{"compound": "MgMn₆Ge₆", "space_group": "P6/mmm", "method": "r2SCAN", "E_form [eV atom⁻¹]": -0.13}
{"compound": "NbTeSCl₂", "space_group": "Cm", "method": "r²SCAN+rVV10", "calculated energy gap of a single layer in vacuum [eV]": 1.34}
{"compound": "Ti₄Mn₃Fe₅", "space_group": "P-3m1", "method": "r2SCAN", "calculated E_gap [eV]": 0.00}
{"compound": "Mo₂N", "space_group": "I4₁/amd", "system": "non-spin-polarized", "experiment": "Mo2N (I41/amd): volume 11.76 Å³/atom (diffraction)", "method": "PBE", "V/N [Å³/atom]": 12.1}
{"compound": "tetragonal LiBO₂", "experiment": "LiBO2 (P21/c): formation enthalpy -1032.2 kJ/mol, or -2.6745 eV/atom (298.15 K)", "method": "r2SCAN", "E_form [eV atom⁻¹]": -2.56}
{"compound": "(ClO₂)RuF₆", "space_group": "P2/c", "method": "r²SCAN+rVV10", "ρ_calc [g/cc]": 3.45, "ΔE vs. competing phases [meV per atom]": -36, "cohesion energy [eV atom⁻¹]": 3.24}
{"compound": "Au₄Ti₅N₄", "space_group": "R-3m", "method": "r2SCAN", "ρ_calc [g/cc]": 11.01, "ΔE vs. competing phases [meV per atom]": 23, "cohesion energy [eV atom⁻¹]": 5.62, "DOS at E_F [per eV per atom]": 0.43}
{"compound": "Ba2La4CuPtO10", "space_group": "Cmmm", "method": "r2SCAN", "remark": "the magnetic order is undecided", "net spin moment [Bohr magnetons per atom]": 0.06}
{"compound": "KPb₂F₅", "space_group": "I4/mcm", "method": "PBE", "V/N [Å³/atom]": 19.4}
{"compound": "Ba₂TlIn", "space_group": "Fm-3m", "method": "r2SCAN", "shear elastic modulus [GPa]": 16.4, "modulus of elasticity in tension [GPa]": 40}
{"compound": "TiVF₆", "space_group": "P4/mcc", "method": "r²SCAN+rVV10", "V/N [Å³/atom]": 14.1}
{"compound": "NiFe₂O₄", "space_group": "Ima2", "experiment": "NiFe2O4 (Fd-3m): ordered moment 4.73 μB (for Fe, octahedral site, neutron diffraction); NiFe2O4 (spinel, Fd-3m): saturation magnetisation 0.34 T (298 K)", "method": "r²SCAN+U", "largest atom-resolved magnetic moment [μ_B]": 4.00, "volume magnetization μ_0M [T]": 1.24, "energy change from FM to the most stable non-FM ordering [meV per magnetic atom]": -58}
{"compound": "Al₃PS₃", "space_group": "Cm", "method": "r²SCAN+rVV10", "V/N [Å³/atom]": 21.2}
{"compound": "MgAgSn", "space_group": "F-43m", "method": "r2SCAN", "E_form [eV atom⁻¹]": -0.15}
{"compound": "Ag₃Ta₄O₁₂", "space_group": "Im-3", "method": "r2SCAN", "E_form [eV atom⁻¹]": -2.32}
{"compound": "Na₃Bi₃O₈", "space_group": "P2/m", "method": "r²SCAN+D3", "V/N [Å³/atom]": 15.8}
{"compound": "Nb₉O₁₈I₁₀", "space_group": "C2/m", "system": "non-spin-polarized", "method": "r²SCAN+rVV10", "shear elastic modulus [GPa]": 13.6, "modulus of elasticity in tension [GPa]": 33.8}
{"compound": "Ti2FeRh5B2", "space_group": "P4/mbm", "method": "r2SCAN", "E_form [eV atom⁻¹]": -0.65}
{"compound": "K₂NbS₃", "space_group": "C2/m", "method": "r2SCAN", "first-stage gravimetric sulfur release capacity [%]": 6.0}
{"compound": "K₃AgS₂", "space_group": "Ibam", "method": "r²SCAN+rVV10", "ρ_calc [g/cc]": 2.59, "ΔE vs. competing phases [meV per atom]": 36, "cohesion energy [eV atom⁻¹]": 3.02}
{"compound": "Li₂TlC₃N₃", "space_group": "P1", "method": "a learned potential, on a structure that the potential relaxed and DFT didn't", "V_MLIP (MLIP-relaxed geometry, not DFT-relaxed) [Å³/atom]": 16.85, "formation energy from a machine-learning potential on its own relaxed structure without DFT relaxation [eV atom⁻¹]": -0.056, "energy relative to competing phases from a machine-learning potential, on a geometry optimized with the potential but not with DFT [meV per atom]": 345}
{"compound": "NaCu4O(PO4)2Cl", "space_group": "P21/c", "method": "r²SCAN+rVV10", "E_form [eV atom⁻¹]": -1.65}
{"compound": "SrPa₂O₆", "space_group": "Immm", "method": "r2SCAN", "ΔE vs. competing phases [meV per atom]": 11}
{"compound": "Ca₆AuN₃Br₂", "space_group": "P-3m1", "method": "r2SCAN", "E_form [eV atom⁻¹]": -1.39}
{"compound": "Cs₄Mo₂O₇(O₂)", "space_group": "P1", "method": "r²SCAN+U", "V/N [Å³/atom]": 22.4}
{"compound": "La₃Au₃Sb₄", "space_group": "I-43d", "system": "compare: elements", "method": "PBE", "equilibrium volume V_0 (GGA-PBE) [Å³/atom]": 26.84, "GGA-PBE formation energy E_form [eV atom⁻¹]": -0.963}
{"compound": "KAcTc₂O₆", "space_group": "P4/mmm", "method": "r²SCAN+rVV10", "net spin moment [Bohr magnetons per atom]": 0.00}
{"compound": "Na2Mg7C18Cl16", "space_group": "P-3m1", "method": "r²SCAN+rVV10", "ρ_calc [g/cc]": 2.25, "cohesion energy [eV atom⁻¹]": 5.32}
{"compound": "LaPd₃Pt₂", "space_group": "Cmmm", "method": "r2SCAN", "bulk modulus [GPa]": 162, "shear elastic modulus [GPa]": 59, "modulus of elasticity in tension [GPa]": 158}
{"compound": "TiNbSb", "space_group": "I4/mmm", "method": "PBE", "V/N [Å³/atom]": 19.7}
{"compound": "K₂Zn₃Te₄", "space_group": "P4₂/nnm", "method": "r²SCAN+rVV10", "net spin moment [Bohr magnetons per atom]": 0.00}
{"compound": "Tl₂HgI₄", "space_group": "P2₁", "method": "r2SCAN", "net spin moment [Bohr magnetons per atom]": 0.00}